Computed values

Compound, Symmetry, Functional, Volume [Å³/atom], measured
Li8Sr4Fe4Al4As11P, Cmm2, r2SCAN, 19, -
ZrOs8B, P-31m, r2SCAN, 14, -
monoclinic CuF2, -, r2SCAN, 11, volume 11.45 Å³/atom (diffraction)
monoclinic As2TeSe2, #14, r2SCAN+D4, 28, -
tetragonal ZrO(C2O4), #129, r2SCAN+rVV10, 12, -
PdGaF7, P21/c, r2SCAN+rVV10, 12, -
orthorhombic Y4As2Se3, #71, r2SCAN+rVV10, 27, -
CuInO, P3, r2SCAN, 14, -